When Ga-site Sn (5-fold site) in orthorhombic KGa3 (space group F222) (on 1 of 18 sublattice sites) is calculated with HSE (remark: doubtful: the k-points may have missed a band edge, or a crossing of bands), the computed largest eigenvalue gap in the neighborhood of the Fermi level is 0.324 eV.
We ran r²SCANh on Ta substituting for Zr in ZrW2O8 (space group Pmn21) (1 in 4) and found that its computed largest eigenvalue gap in the neighborhood of the Fermi level is 3.918 eV, its M_tot per cell is 1 μB and its highest spin magnetic moment among all atomic sites is 0.263 μB. In the lab, undoped ZrW2O8 (P213) shows a band gap of 4.0 eV.
When Mg-site Ag in tetragonal BaMgBiF (space group P4/nmm) (on 1 of 8 sublattice sites) is calculated with HSE, the computed largest eigenvalue gap in the neighborhood of the Fermi level is 1.273 eV, the computed HOMO-LUMO energy gap ΔEHL is 0.000 eV and the highest spin magnetic moment among all atomic sites is 0.116 μB. As measured, undoped BaMgBiF (LaOAgS-type (1111) tetragonal, P4/nmm) has a band gap of 0.9 eV (powder, diffuse reflectance).
We ran HSE on B5P2As2Sb (space group Imm2) and found that its computed largest eigenvalue gap in the neighborhood of the Fermi level is 1.088 eV and its computed HOMO-LUMO energy gap ΔEHL is 1.088 eV.
When a neutral Li interstitial in NaAgCl6 (space group P-1) (32-atom cell) is calculated with DD-RSH-CAM (remark: doubtful), the computed largest eigenvalue gap in the neighborhood of the Fermi level is 1.044 eV.
We ran HSE on a neutral O vacancy defect (site 5 of 10) in monoclinic ordered Sc2Hf0.5Ti0.5O5 (space group Cm) (supercell of 48 atoms) and found that its computed largest eigenvalue gap in the neighborhood of the Fermi level is 3.822 eV and its computed HOMO-LUMO energy gap ΔEHL is 1.064 eV.
We ran TM on a neutral O vacancy defect (site 2 of 5) in orthorhombic TaVO5 (space group Pmc21) (supercell of 28 atoms) and found that its computed largest eigenvalue gap in the neighborhood of the Fermi level is 1.127 eV and its computed HOMO-LUMO energy gap ΔEHL is 0.000 eV.
We ran HSE on a neutral F vacancy defect in triclinic AgNiSO4F (space group P-1) (supercell of 32 atoms) and found that its computed largest eigenvalue gap in the neighborhood of the Fermi level is 1.953 eV, its computed HOMO-LUMO energy gap ΔEHL is 1.171 eV, its M_tot per cell is 1 μB and its highest spin magnetic moment among all atomic sites is 1.780 μB.
When Ga-site Sc in rhombohedral InGaZnO4 (space group R3m) (on 1 of 7 sublattice sites) is calculated with RS-DDH, the computed largest eigenvalue gap in the neighborhood of the Fermi level is 3.793 eV and the computed HOMO-LUMO energy gap ΔEHL is 3.793 eV. In experiments on undoped InGaZnO4 (R-3m), the band gap is 3.27 eV (powder, optical gap).
When Zr-site Na in t-ZrO2 (on 1 of 8 sublattice sites) is calculated with mBJ, the computed largest eigenvalue gap in the neighborhood of the Fermi level is 3.206 eV and the computed HOMO-LUMO energy gap ΔEHL is 0.000 eV. Experiment gives undoped ZrO2 (tetragonal, P42/nmc) a band gap of 5.8 eV.
When triclinic Sb2SnSe5 (space group P1) is calculated with r²SCAN, the computed largest eigenvalue gap in the neighborhood of the Fermi level is 1.571 eV and the computed HOMO-LUMO energy gap ΔEHL is 1.571 eV.
When a neutral Se vacancy (site 4 of 5) in Be2Zn3Se5 (space group R3m) (40-atom cell) is calculated with HISS, the computed largest eigenvalue gap in the neighborhood of the Fermi level is 2.033 eV and the computed HOMO-LUMO energy gap ΔEHL is 2.033 eV.
When a neutral P-on-Al antisite (next to 1 As and 3 P) in monoclinic Ga3Al3P5As (space group P2) (supercell of 24 atoms) is calculated with HISS (remark: doubtful), the computed largest eigenvalue gap in the neighborhood of the Fermi level is 1.064 eV and the M_tot per cell is 0.000 μB.
We ran r²SCAN on a neutral Al-on-Ga antisite (site 2 of 2) in rhombohedral Ga6AlSb7 (space group R3) (supercell of 28 atoms) and found that its computed largest eigenvalue gap in the neighborhood of the Fermi level is 0.702 eV and its computed HOMO-LUMO energy gap ΔEHL is 0.702 eV.
We ran HSE on Ge-site Pt in tetragonal GeS2 (space group I-42d) (on 1 of 10 sublattice sites) (remark: doubtful) and found that its computed largest eigenvalue gap in the neighborhood of the Fermi level is 1.082 eV. In experiments on undoped GeS2 (amorphous), the optical gap is 3.07 eV.
When Si-site Nb (site 1 of 2) in 4H-SiC (space group P63mc) (on 1 of 16 sublattice sites) is calculated with HISS, the computed largest eigenvalue gap in the neighborhood of the Fermi level is 2.710 eV, the computed HOMO-LUMO energy gap ΔEHL is 0.000 eV, the M_tot per cell is 1 μB and the highest spin magnetic moment among all atomic sites is 0.455 μB. Experimentally, undoped SiC (4H, P63mc) has a band gap of 3.25 eV (indirect).
When a neutral O vacancy defect (site 1 of 4) in triclinic RbAuS2O8 (space group P-1) (supercell of 36 atoms) is calculated with GGA-PBEsol (remark: doubtful), the computed largest eigenvalue gap in the neighborhood of the Fermi level is 2.551 eV.
We ran r²SCAN on a neutral Ta interstitial in orthorhombic Ta2O5 (space group Cmmm) (supercell of 28 atoms) and found that its computed largest eigenvalue gap in the neighborhood of the Fermi level is 2.070 eV and its computed HOMO-LUMO energy gap ΔEHL is 0.000 eV. Experimentally, undoped Ta2O5 (Amm2) has a band gap of 4.0 eV (powder, diffuse reflectance).
We ran TASK on In2Ga3Al3P8 (space group Pm) and found that its computed largest eigenvalue gap in the neighborhood of the Fermi level is 2.331 eV and its computed HOMO-LUMO energy gap ΔEHL is 2.331 eV.
We ran r²SCANh on O-site N in Ni2SiO4 spinel (on 1 of 16 sublattice sites) (remark: doubtful: the run may have ended in a false, metastable or unconverged electronic or spin state) and found that its computed largest eigenvalue gap in the neighborhood of the Fermi level is 2.116 eV and its computed HOMO-LUMO energy gap ΔEHL is 0.000 eV.
We ran HISS on MgSO4 (space group Pmn21) and found that its computed largest eigenvalue gap in the neighborhood of the Fermi level is 9.025 eV and its computed HOMO-LUMO energy gap ΔEHL is 9.025 eV.
We ran r²SCAN on a neutral Li interstitial in MgCd6Te7 (space group Imm2) (28-atom cell) and found that its computed largest eigenvalue gap in the neighborhood of the Fermi level is 1.316 eV and its computed HOMO-LUMO energy gap ΔEHL is 0.000 eV.
We ran r²SCAN on K-site Ba (7-fold site) in monoclinic K2HSBr (space group P21/m) (on 1 of 12 sublattice sites) (remark: doubtful: this method may have relaxed the cell to another structure than the given one) and found that its computed largest eigenvalue gap in the neighborhood of the Fermi level is 1.975 eV and its computed HOMO-LUMO energy gap ΔEHL is 1.306 eV.
When a neutral Na-on-Sr antisite in rhombohedral Na2SrPbCl6 (space group R3) (supercell of 40 atoms) is calculated with vdW-DF2, the computed largest eigenvalue gap in the neighborhood of the Fermi level is 4.133 eV and the computed HOMO-LUMO energy gap ΔEHL is 0.000 eV.